crystal, symmetry, system, functional, atomic volume [Å^3/atom], expt.
AlBP2, R3m, at 6 GPa, PET-OMat-S+D3(BJ) (machine-learned potential), 15, -
chalcopyrite magnesium silicon phosphide, -, -, MACE-MPA-0 (machine-learned potential), 21, volume 20.65 Å³/atom (diffraction)
CGeSi6, "R3m, rhombohedral", at 5 GPa, MS1, 17, -
MoNbW4, "Amm2, orthorhombic", -, HSE06 hybrid DFT, 16, -
ordered BaTe0.75S0.25, "Pm-3m, cubic", -, optB86b-vdW, 40, -
Br2HK, "C2/c, monoclinic", -, r²SCAN+D3(BJ)-ATM, 30, -
Br4PbSr, "C2/m, monoclinic", -, rVV10, 36, -
Cs2H4Mg, "I4/mmm, tetragonal", -0.8% uniaxial strain along [100], DFT (PBEsol), 19, unstrained Cs2H4Mg (Pnma): volume 23.59 Å³/atom (diffraction)
lithium bromide, "P4_2/mnm, tetragonal", -, optB88-vdW, 26, LiBr (Fm-3m): volume 20.81 Å³/atom (diffraction)
S2Sb, "C2, monoclinic", -, optB88-vdW, 24, -
Ca2O4Ta, "I4/mmm, tetragonal", at 2 GPa, DFT-LDA, 13, -
Ag4Br5Na, "I4/mmm, tetragonal", -, DFT (PBEsol), 23, -
scandium(III) selenide, "C2/m, monoclinic", -, r²SCAN-L, 24, -
ordered Sr0.5Ca0.5Te, "R-3m, rhombohedral", -, DFT (PBEsol), 34, -
HgRb4Sb2, "R-3m, rhombohedral", -, r2SCAN meta-GGA, 50, -
ZnSiAsP, I212121, -, r2SCAN meta-GGA, 20, -